When monoclinic potassium erbium double tungstate is calculated with DD-r2SCANH (remark: 4f levels left out), the calculated band gap is 6.05 eV.
When NaCuMnSe2 (sodium copper manganese selenide) (space group P3m1) is calculated with hybrid DFT (HSE06), the calculated band gap is 1.84 eV.
We ran r2SCAN+rVV10 on TbAlGe2O7 (space group P21/c) (remark: 4f levels left out) and found that its calculated band gap is 4.28 eV.
When Sr2SnO4 (Cmce) is measured, the optical gap is 4.6 eV (roughly, at an unstated temperature, by optical absorption). When strontium orthostannate (space group P42/ncm) is calculated with hybrid DFT (HSE06), the calculated band gap is 4.57 eV.